When GaAl2N3 (alloy, P63mc) is measured, the band gap is 4.87 eV (film, optical transmittance and reflectance). Within HLE16, GaAl2N3 (Cc) is found to have a calculated band gap of 3.96 eV. Within PBEsol, neutral antisite Cr on the Sc sublattice (Cr_Sc) in Sc2Cr2CSi2 (C2/m) (supercell size: 28 atoms) is found to have a density of states within about 0.4 eV of the Fermi level of 0.529 states/eV per atom, a spin polarisation near the Fermi level of 13.06 %, a net spin moment of the cell of 2.756 μB and a largest spin moment on one atom of 2.356 μB. La3InGe (Fmmm) was studied in PBEsol, where its density of states within about 0.4 eV of the Fermi level equals 0.871 states/eV per atom. Within HSE06, Ni substituting for Ta in M-type LuTaO4 (C2/c) (1 in 4) is found to have a substitution energy of 11.45 eV. Within r²SCAN, Mn replacing Be (Mn_Be) in wurtzite-derived BeSiN2 (substituted fraction x = 1/8) is found to have a net spin moment of the cell of 5 μB and a largest spin moment on one atom of 3.958 μB. Within PBE0, K2AuI2Br3 (P1) is found to have a calculated band gap of 1.93 eV. Within PBEsol, Cu replacing Ag (Cu_Ag) (5-fold site) in BaAg3Sn (I4mm) (substituted fraction x = 1/15) is found to have a density of states within about 0.4 eV of the Fermi level of 0.442 states/eV per atom. Within PBEsol, S substituting for P (site 2 of 5) in In4Ga2P5As (Cm) (1 in 15) is found to have a calculated widest gap near the Fermi level of 0.552 eV and a calculated gap between filled and empty levels of 0.000 eV. Within PBEsol, Ge replacing S (Ge_S) in SnS2 (I41/amd) (substituted fraction x = 1/16) (remark: doubtful) is found to have a net spin moment of the cell of 0.111 μB and a largest spin moment on one atom of 0.030 μB. Within MACE-MPA-0 (machine-learned potential), In2Ga4PSb5 (P3m1) is found to have a shear modulus (Hill average) of 23.22 GPa, a Young's modulus (Hill average) of 60.00 GPa, an elastic constant C11 of 79.26 GPa, an elastic constant C12 of 36.63 GPa, an elastic constant C13 of 26.08 GPa and an elastic constant C33 of 96.06 GPa. Within PET-OMat-S (machine-learned potential), CrRu5Si4 (P4/mmm) (remark: not the ground state) is found to have a volume of 12.7 Å³/atom. Sb replacing Sn (Sb_Sn) in ordered Sn0.125Ge0.625Si0.25 (I-4) (substituted fraction x = 1/5) was studied in optB86b-vdW (remark: doubtful: it includes the strain energy of another functional's geometry), where its substitution energy equals 0.58 eV. a V2RhPt3(1 1 0) slab (Pmm2) (6.6 Å thick) was studied in HSE06, where its density of states within about 0.2 eV of the Fermi level equals 0.588 states/eV per atom. Within PET-MAD-S 1.6 (machine-learned potential), neutral antisite As on the Se sublattice (As_Se) in La4BiAs2Se (P2/m) (supercell size: 32 atoms, reference: pure elements) is found to have a defect formation energy of 1.20 eV. Within HSE06, Tl2ZrCl4Br2 (C2/m) is found to have a shortest distance between two atoms of 2.463 Å. Within HSE06, the (010) surface of SnTiO3 (P21/m) (3.7 Å film) is found to have a mean distance to the nearest neighbour of 1.854 Å, a distance between the film's outermost nuclei of 2.344 Å and a shortest distance between two atoms of 1.770 Å.